Q: What does DFT-PBE give for RbRu2Ge2 [Fddd] (+1% biaxial strain in the (100) plane)?
A: The mean atomic volume is 22 A^3/atom.

Task: estimate the PBE+U result for Cs4Fe2O5 [C2/c].
Answer: mean atomic volume 24 A^3/atom

Measurements on unstrained BaTiO3 (P4mm) find a volume of 12.85 Å³/atom (diffraction).
Q: What does rigid-ion Morse (force field) give for tetragonal BTO [P4mm] (+1.2% (110) biaxial strain) (remark: doubtful)?
A: The mean atomic volume is 13 A^3/atom.

Experimentally, InSb (F-43m) has a volume of 34.12 Å³/atom (diffraction).
Q: What does DFT (LDA) give for indium(III) antimonide?
A: The mean atomic volume is 34 A^3/atom.